crystal  space group  case  functional  result  measured
Lu5Ir3  P6_3/mcm, no. 193  -  r²SCAN+rVV10  spin polarization of the current (negative for minority spin) 0.0 %; root mean square Fermi velocity 3.28 10⁵ m/s; ωp,min over all directions 2.43 eV; electron mean free path–resistivity product λρ_0 29.5 10⁻¹⁶ Ω m²; best-axis ρλ product 26.1 10⁻¹⁶ Ω m²; ρλ along the worst axis 31.5 10⁻¹⁶ Ω m²  -
ScTi3C4  R-3m, no. 166  -  r2SCAN  formation enthalpy -0.8 eV/atom  -
trigonal GST  -  -  optB86b-vdW  formation enthalpy -0.1 eV/atom  formation enthalpy = -96.16 kJ/mol (layered tetradymite-like, 298 K, silver-saturated, extrapolated from 455-505 K, EMF of galvanic cells)
Ba2H2BrF  P3m1, no. 156  -  r²SCAN+rVV10  total magnetic moment per atom 0.0 μ_B/atom  -
Cs2SnICl5  I4mm, no. 107  -  r²SCAN+rVV10  density 3.85 g/cm³; E_coh per atom 3.18 eV/atom  -
AuSbTe  Pca2_1, no. 29  -  HSE06 with spin-orbit coupling  energy gap Eg from the HSE06 hybrid functional with spin–orbit interaction 0.60 eV; HSE06 spin splitting at the valence band maximum 39 meV; HSE06 valence-band-edge Rashba constant 0.74 eV Å; fraction of the valence-band-edge spin texture along a single axis (HSE06) 100 %; overall uniaxial spin fraction at the valence band maximum in HSE06 62 %; CBM spin splitting (HSE06) 91 meV  -
CdInGaTe4  I-4, no. 82  -  r²SCAN+rVV10  cell volume per atom 34 Å³/atom  -
LiSi2N3  Cmc2_1, no. 36  -  r2SCAN  cell volume per atom 10 Å³/atom  -
Zr7Sn  I4/mmm, no. 139  -  LDA  formation enthalpy -0.2 eV/atom  -
Ba3SrSn3Si  Cm, no. 8  -  PBEsol  cell volume per atom 35 Å³/atom  -
LiCaN  Pnma, no. 62  -  r2SCAN  lattice thermal conductivity anisotropy κ_max/κ_min at room temperature (r2SCAN) 1.7; lattice thermal conductivity along the least conductive direction at room temperature (r2SCAN) 6.90 W/(m·K); mean relative phonon linewidth at room temperature (r2SCAN) 2.0 %; lattice thermal conductivity along the most conductive direction at room temperature (BTE, r2SCAN) 11.90 W/(m·K); mean free path above which phonons carry half of the heat at room temperature (Boltzmann transport, r²SCAN) 24.3 nm; isotopically pure average lattice thermal conductivity at room temperature (r2SCAN, BTE) 9.17 W/(m·K)  -
Pt6ZnGa8Ge3  P-4m2, no. 115  -  r²SCAN, from the optical spectrum  conduction-electron plasma energy 6.30 eV  -
TlTaOI4  C2, no. 5  -  r²SCAN+rVV10  total magnetic moment per atom 0.0 μ_B/atom  -
BaCu2Ge2O7  Pnma, no. 62  -  r2SCAN  cell volume per atom 14 Å³/atom  volume = 13.83 Å³/atom (diffraction)
CsHf(OH)5  P-1, no. 2  -  r2SCAN  calculated bandgap energy 5.3 eV  -
CaPt2Zn3  P6/mmm, no. 191  -  PBEsol  resistivity ρ at 300 K 9 uOhm cm  -
Ca2SbO3(OH)3  P6_3cm, no. 185  -  r2SCAN  high-frequency dielectric constant ε∞ 2.91; lowest zone-centre optical mode frequency 35 cm^-1; wavenumber of the highest vibrational mode at the Brillouin zone center with TO–LO splitting 2996 cm^-1; mean polar phonon frequency 325 cm^-1  -
Ca3AsP  R-3, no. 148  -  HSE06  calculated minimum direct band gap 2.04 eV  -
scandium chromate  Pbcn, no. 60  -  r2SCAN  total (electronic + ionic) dielectric constant 11  -
TiTaB2  P-1, no. 2  ISPIN = 1  r2SCAN  density 9.54 g/cm³; E_coh per atom 7.14 eV/atom; total density of states (TDOS) at EF 0.339 per eV per atom  -
LiTiNb2In2  P4mm, no. 99  -  r2SCAN  cell volume per atom 19 Å³/atom  -
Bi2ZnTe4  C2, no. 5  -  HSE06  calculated minimum direct band gap 0.75 eV  -
YZnSbTe  R3m, no. 160  -  r²SCAN+rVV10  cell volume per atom 30 Å³/atom  -
potassium tetraperoxovanadate  I-42m, no. 121  -  DD-r²SCANH  DD-r²SCANH Eg(min. direct) − Eg(fundamental) 0.18 eV  -
Li2CuSn2  P-3m1, no. 164  -  r2SCAN  cell volume per atom 19 Å³/atom  -
RbTiF5  P4/m, no. 83  -  r2SCAN  cell volume per atom 18 Å³/atom  -
Th2Pd2In  P4/mbm, no. 127  -  r2SCAN  formation enthalpy -0.8 eV/atom  -
low-pressure magnesium boron nitride  -  -  HSE06  calculated minimum direct band gap 2.59 eV; density 2.41 g/cm³; E_hull (compound itself excluded from the hull) 38 meV atom⁻¹  density = 2.39 g/cm³ (hexagonal, Mg3BN3(I), low-pressure phase)
layered perovskite neodymium dititanate  -  -  r2SCAN  total (electronic + ionic) dielectric constant 37  static permittivity = 36.5 (ceramic, at 9.1 GHz)
CsAlTe2  C2/c  -  HSE06  calculated bandgap energy 2.8 eV  -
Li2ZrTeO6  R3, no. 146  -  r2SCAN  calculated minimum direct band gap 4.09 eV  -
TmHg2Zn  Fm-3m  -  PBEsol, quasi-harmonic to first order  PBEsol coefficient of linear thermal expansion (CLTE) at room temperature, averaged over the three axes 20.7 10⁻⁶/K; mode-averaged Grüneisen parameter at room temperature calculated with the PBEsol functional 2.48; PBEsol temperature derivative of pressure at constant volume at room temperature 5.05 MPa/K  -